DFT results

Within DD-r2SCANH+SOC, Li₂Rb₂TeSe (#74) (uniaxial [001] strain of +1%) is found to have a calculated Eg^dir of 3.885 eV.
Within HISS, AlGaHgS₃Se (#1) (-2% (010) biaxial strain) is found to have a calculated VBM–CBM gap of 2.97 eV.
Within PBEsol+D3, CdAu₂SiSe₂Te₂ (#5) (remark: doubtful: it includes the strain energy of another functional's geometry) is found to have a formation enthalpy of -0.12 eV atom⁻¹.
Ru₃Hf₅ (#123) was studied in MACE-MPA-0 (machine-learned potential), where its formation enthalpy equals -0.57 eV atom⁻¹.
Experiment gives unstrained MoCaO4 (I41/a) a volume of 12.99 Å³/atom (298 K, diffraction). Within DFT (LDA), scheelite-type MoCaO₄ (-2% (001) biaxial strain) is found to have a volume of 11.9 Å³/atom.
CuSnAs (P63mc) was studied in LAK, where its N(E) within ~0.2 eV of EF equals 0.328 states/eV per atom.
AlInSSe2 (Cc) was studied in DFT (LDA), where its formation enthalpy equals -0.75 eV atom⁻¹.
Within MACE-MPA-0 (machine-learned potential), CdIn2SiN4 (I-42m) (at 15 GPa) is found to have a volume of 12.7 Å³/atom.
Measurements on unstrained Ta2BaO6 (tetragonal, P4/mbm) find a band gap of 3.8 eV. Ta₂BaO₆ (#162) (-0.8% (0001) biaxial strain) was studied in hybrid DFT (HSE06), where its calculated Eg^dir equals 6.175 eV.
ScY₃O (#221) was studied in DFT (PBEsol) (remark: without LO-TO splitting), where its ω_max(Γ) equals 329 cm-1.
BiAgBaSeS₂ (#6) was studied in HISS, where its calculated VBM–CBM gap equals 2.19 eV.
WTaSe₃S (#6) (+1.5% (001) biaxial strain) was studied in rVV10, where its min. optical phonon freq. at Γ (imag. as negative) equals 64.22 cm-1.
In₂NAs (#156) (-3% (10-10) biaxial strain) was studied in DFT (LDA), where its N(E) within ~0.2 eV of EF equals 0.148 states/eV per atom, its E_strained − E_unstrained equals 15.05 meV/atom and its direction-averaged in-plane stress σip (positive for tension) equals -3.803 GPa.
Experiment gives HfO2 (P21/c) at ambient pressure a band gap of 5.9 eV. anatase HfO₂ (P = 6 GPa) was studied in r2SCAN0, where its calculated VBM–CBM gap equals 7.33 eV.
Within DFT (r2SCAN), MgHg2Zn5Te8 (P3m1) is found to have a calculated VBM–CBM gap of 0.75 eV.
Within PET-OMat-S (machine-learned potential), Li₅NBr₂ (#71) is found to have a min. optical phonon freq. at Γ (imag. as negative) of 79.14 cm-1.
BaSeO₄ (#141) (lattice parameters set to SrSeO₄ values) was studied in hybrid DFT (HSE06), where its calculated VBM–CBM gap equals 6.52 eV.
Within hybrid DFT (HSE06), Ge2N2O (Cmc21) is found to have a calculated VBM–CBM gap of 4.44 eV.
AuSbSe₂ (#166) (lattice parameters set to AuIrSe₂ values) was studied in DFT (r2SCAN), where its calculated VBM–CBM gap equals 0.16 eV.
Within hybrid DFT (HSE06), Ag₄MgP₂ (#136) is found to have a volume of 18.8 Å³/atom.
CdAt₂ (#166) (P = 2 GPa) was studied in HSE06+D3, where its calculated Eg^dir equals 2.285 eV.
Within DFT (r2SCAN), Nb₄B₂SnP (#187) is found to have a volume of 15.3 Å³/atom.
PbHgS₂ (#115) (P = 2 GPa) was studied in N12, where its calculated VBM–CBM gap equals 0.68 eV.
Within DFT (r2SCAN), double perovskite RuLa₂LiO₆ (remark: not the ground state) is found to have a magnetic moment per atom of 0.30 μB/atom.